Crystal & Space group & System & Method & Remark & Result & measured \\
\hline
N4 W1 Zn3 & No. 121 & - & B3PW91 & - & calculated band gap 3.66 eV & N4 W1 Zn3 (Pmn21): band gap = 4.0 eV (powder, diffuse reflectance) \\
Bi2 Cd1 K2 Rb2 & No. 166 & - & PET-OMat-S (machine-learned potential) & without LO-TO splitting & highest-frequency Γ mode without LO–TO splitting 178 cm^-1 & - \\
B3PSb2 & P3m1 & - & r²SCAN & - & theoretical density 5.337 g/cm3; average nearest-neighbor distance 2.121 Å; a-axis lattice constant 3.542 Å; length of lattice vector c 17.58 Å; mean bond length between the B site and its 4 nearest neighbours 2.180 Å & - \\
In2 S2 Se1 & No. 166 & - & vdW-DF-cx & - & lowest zone-center optical phonon frequency (negative if imaginary) -46.29 cm^-1 & - \\
Ge1 Se3 Zn1 & No. 148 & - & HSE06 & - & formation enthalpy -0.32 eV/atom & - \\
C1 Mo2 & No. 58 & - & PBEsol+DMFT & - & largest local d moment surviving at long times in the paramagnet 0.093 Bohr magnetons; max. instantaneous d moment 1.745 Bohr magnetons; quasiparticle mass renormalisation 1.107 & - \\
Nb1 Si2 Zr1 & No. 11 & - & HSE06 & - & calculated band gap 0.00 eV & - \\
ordered Sn$_{0.25}$Ge$_{0.75}$O & No. 6 & - & mTASK & - & calculated band gap 1.59 eV & - \\
Ag1 Co4 Nb1 & No. 216 & - & HSE06 & doubtful & volume per atom 13.8 Å^3/atom & - \\
Ba2 O1 Sn1 Sr1 & No. 123 & - & r²SCAN & - & speed of sound (shear waves, polycrystal) 2.381 km s⁻¹; θ$_D$ from the mean sound velocity 249.4 K & - \\
Ag2 Y1 Zn2 & No. 139 & ε$_{biax}$ = -1.2% in the (110) plane & WC & - & near-Fermi-level density of states (DOS, window half-width ≈ 0.2 eV) 0.529 states/eV per atom; ΔE vs. the undeformed cell 3.183 meV per atom; mean biaxial stress (tension positive) -2.294 GPa & - \\
P1 Te1 Ti1 & No. 71 & - & r²SCAN & - & theoretical density 6.039 g/cm3; average nearest-neighbor distance 2.638 Å; a-axis lattice constant 3.507 Å; b 5.072 Å; length of lattice vector c 12.77 Å; mean bond length between the Te site and its 4 nearest neighbours 2.842 Å & - \\
ordered Mg$_{0.25}$Zn$_{0.75}$Te & No. 215 & - & PBEsol+D3 & doubtful: it includes the strain energy of another functional's geometry & energy relative to the composition-weighted average of ZnTe and MgTe in their F$\bar{4}$3m forms 17.80 meV per atom & - \\
Be1 Mg3 Te4 & No. 121 & - & GW (G0W0@r2SCAN) & - & calculated direct band gap 3.622 eV & - \\
Al1 Hf2 & No. 139 & - & r²SCAN & - & ρ$_{0λ}$ within the basal plane 13.18 10⁻¹⁶ Ω m²; product of resistivity and electron mean free path along the c direction 41.94 10⁻¹⁶ Ω m² & - \\
Ir1 Si2 & No. 140 & - & RPA@PBEsol & doubtful: it includes the strain energy of another functional's geometry & formation enthalpy -0.34 eV/atom & - \\